Volume: theory against experiment

Na2Zn(SeO4)2·2H2O (P-1). Calculations give 10.75 Å³/atom with r²SCAN and 10.51 Å³/atom with r2SCAN+rVV10. In the lab it is 10.91 Å³/atom (diffraction).

Cu2Nb8O21 (C2/m). Calculations give 10.93 Å³/atom with r2SCAN+rVV10, 10.9 Å³/atom with HSE and 11 Å³/atom with r²SCAN. In the lab it is 10.94 Å³/atom (223 K, diffraction).

K3AlP2 (P-1). Calculations give 28.83 Å³/atom with r2SCAN+rVV10. In the lab it is 29.67 Å³/atom (diffraction).

Sr5Co2N4 (P4/ncc). Calculations give 21.05 Å³/atom with r²SCAN. In the lab it is 21.27 Å³/atom (295 K, diffraction).

monoclinic RbH2PO4 (P21/m). Calculations give 12.58 Å³/atom with r2SCAN+rVV10 and 13.09 Å³/atom with r²SCAN. In the lab it is 13.58 Å³/atom (diffraction).

RbCe(SO4)2·H2O (P21/c). Calculations give 13.57 Å³/atom with r2SCAN+U. Experiment gives 13.59 Å³/atom (296 K, diffraction).

Tl2PbZrSe4 (C2/c). Calculations give 28.1 Å³/atom with r2SCAN+rVV10 and 28.79 Å³/atom with r²SCAN. Experiment gives 27.93 Å³/atom (296 K, diffraction).

layered perovskite Sr2IrO4. Calculations give 13.88 Å³/atom with r²SCAN and 13.73 Å³/atom with r2SCAN+rVV10. Experiment gives 13.89 Å³/atom (diffraction).